First-principles data

## Tl<sub>3</sub>H<sub>2</sub>F [Immm], at 1.5 GPa
r2SCAN meta-GGA results
remark: doubtful: this method may have relaxed the cell to another structure than the given one
volume: 19 Å3/atom

## MgAgTe2 [Amm2]
HSE06 hybrid DFT results
remark: doubtful: it relaxed to a cell whose proportions differ from the given one's by over 8%
theoretical bandgap: 0.0 eV

## GeCd<sub>2</sub>Zn<sub>3</sub>O<sub>6</sub> [R3]
PET-OMat-S (machine-learned potential) results
c<sub>44</sub>: 10.84 GPa
VRH Poisson's ratio: 0.395
longitudinal wave velocity of the polycrystalline aggregate: 4.601 km/s
transverse wave speed c<sub>T</sub> in a polycrystalline solid: 1.916 km/s
θ<sub>D</sub> from the mean sound velocity: 266.4 K

## ZnScSe2 [P4/mmm]
GGA-PBEsol results
room-temperature resistivity: 26 μΩ·cm

## ordered ZrAgAl<sub>0.5</sub>Ga<sub>0.5</sub> [P-6m2]
SevenNet-l3i5 (machine-learned potential) results
remark: doubtful: the cell and its end members may not have kept one structure
ΔH<sub>mix</sub> relative to ZrAgAl (P-6m2) and ZrAgGa (P-6m2): -5.654 meV per atom

## B<sub>4</sub>NP<sub>2</sub>As [Pm]
HSE06 hybrid DFT results
volume: 10 Å3/atom

## Ni<sub>2</sub>Cu<sub>2</sub>Al [I4/mmm], -2% isotropic strain within the (001) plane
PET-OMat-S (machine-learned potential) results
elastic strain energy: 0.042 meV per atom
average in-plane stress (tensile positive): -0.060 GPa

## ordered Mg<sub>0.25</sub>Cd<sub>0.75</sub>S<sub>0.75</sub>Se<sub>0.25</sub> [P3m1], at 2 GPa
HSE06 hybrid DFT results
volume: 25 Å3/atom

## NaIrS2 [R-3m]
HSE06 hybrid DFT results
unit-cell edge length a: 3.630 Å
lattice constant c: 18.66 Å
crystal density: 6.535 g/cm³
nearest-neighbor distance averaged over all atoms: 2.511 Å

## PtTe<sub>2</sub> [Fd-3m]
HSE06 hybrid DFT results
theoretical direct band gap: 0.953 eV
measured: PtTe2 (1T monolayer, P-3m1): band gap 0.51 eV (monolayer, film, scanning tunneling spectroscopy)

## CuAu-ordered GaAlN2 [P-4m2], at 7.5 GPa
r2SCAN+D3(BJ) results
volume: 10 Å3/atom

## Ga<sub>3</sub>PSb<sub>2</sub> [P3m1], +1.5% shear deformation between [0001] and [11-20]
GGA-PBEsol results
remark: without LO-TO splitting
highest-frequency Γ mode without LO–TO splitting: 339 cm^-1

## HfAuCoZn [F-43m]
PET-OMat-S (machine-learned potential) results
remark: not the ground state; without LO-TO splitting
highest-frequency Γ mode without LO–TO splitting: 154 cm^-1

## YSc2In3 [P4/mmm]
optB86b-vdW results
theoretical bandgap: 0.0 eV

## AlB3P2As2 [P3m1], -2% biaxial strain in the (0001) plane
r2SCAN meta-GGA results
DOS near E<sub>F</sub> (about ±0.2 eV): 0.191 states/eV per atom
elastic strain energy: 9.884 meV per atom
average in-plane stress (tensile positive): -5.699 GPa

## NbMo [Imma]
r2SCAN+SOC results
E<sub>form</sub>: -0.1 eV per atom

## CrAs2 [C2/m]
r2SCAN meta-GGA results
remark: without LO-TO splitting
highest-frequency Γ mode without LO–TO splitting: 361 cm^-1

## ZnCN2 [R-3m]
HSE06+BSE results
ground-state direct-exciton binding energy: 0.376 eV
n(589 nm) with excitonic effects: 2.203

## V4GaGeC2 [P-6m2]
HSE06 hybrid DFT results
c<sub>33</sub>: 323.4 GPa
c<sub>44</sub>: 175.9 GPa
VRH Poisson's ratio: 0.251
longitudinal wave velocity of the polycrystalline aggregate: 7.493 km/s
transverse wave speed c<sub>T</sub> in a polycrystalline solid: 4.321 km/s
θ<sub>D</sub> from the mean sound velocity: 632.3 K

## TaCaNO2 [I4/mcm]
r2SCAN meta-GGA results
E<sub>form</sub>: -2.6 eV per atom

## CaAg<sub>2</sub>Te<sub>2</sub> [P-3m1]
r2SCAN meta-GGA results
E<sub>form</sub>: -0.8 eV per atom

## Ga<sub>4</sub>BAs<sub>5</sub> [I-4m2], cell parameters taken from Ga<sub>4</sub>BP<sub>5</sub>
HSEsol results
theoretical direct band gap: 0.949 eV

## Rh<sub>5</sub>CuAl<sub>4</sub> [P4/mmm]
HSE06 hybrid DFT results
theoretical bandgap: 0.0 eV

## Y<sub>2</sub>PdNiAl<sub>4</sub> [Amm2]
PET-OMat-S (machine-learned potential) results
E<sub>form</sub>: -0.7 eV per atom

## CuAsS<sub>2</sub> [Pnma]
r2SCAN+D3(BJ) results
theoretical bandgap: 0.4 eV

## CsRb<sub>2</sub>As [Fm-3m]
GGA-PBEsol results
remark: doubtful
direction-averaged optical dielectric constant: 7.912
isotropically averaged refractive index n(λ → ∞): 2.813

## MgNbCuNi [F-43m], on the lattice of MgNbIrNi
GGA-PBEsol results
DOS near E<sub>F</sub> (about ±0.2 eV): 0.489 states/eV per atom
⟨v<sub>F</sub>⟩: 2.716 10⁵ m/s
largest local magnetic moment (spin contribution): 0.000 Bohr magnetons
isotropically averaged Drude plasma energy: 2.306 eV
direction-averaged ρλ: 26.89 10⁻¹⁶ Ω m²

## A15 V3Si [Pm-3n], +0.8% uniaxial strain along [111]
HSE06 hybrid DFT results
volume: 13 Å3/atom
measured: unstrained V3Si (Pm-3n): volume 13.03 Å³/atom (diffraction)

## Ag<sub>2</sub>GeS<sub>2</sub>Te [Cmc2<sub>1</sub>], +1.5% shear deformation between [010] and [001]
PET-MAD-S 1.6 (machine-learned potential) results
remark: without LO-TO splitting
highest-frequency Γ mode without LO–TO splitting: 377 cm^-1

## KLiO [I4/mmm]
GGA-PBEsol results
m<sub>e</sub>*: 0.49 m_0

## Ba2ScSbO6 [Fm-3m]
GGA-PBEsol results
volume: 14 Å3/atom

## NaAlTe<sub>2</sub> [R-3m]
MACE-MPA-0 (machine-learned potential) results
Hill shear modulus: 19.29 GPa
aggregate Young's modulus Y (VRH): 47.64 GPa
c<sub>11</sub>: 68.44 GPa
c<sub>12</sub>: 24.41 GPa
c<sub>13</sub>: 11.04 GPa
c<sub>33</sub>: 47.71 GPa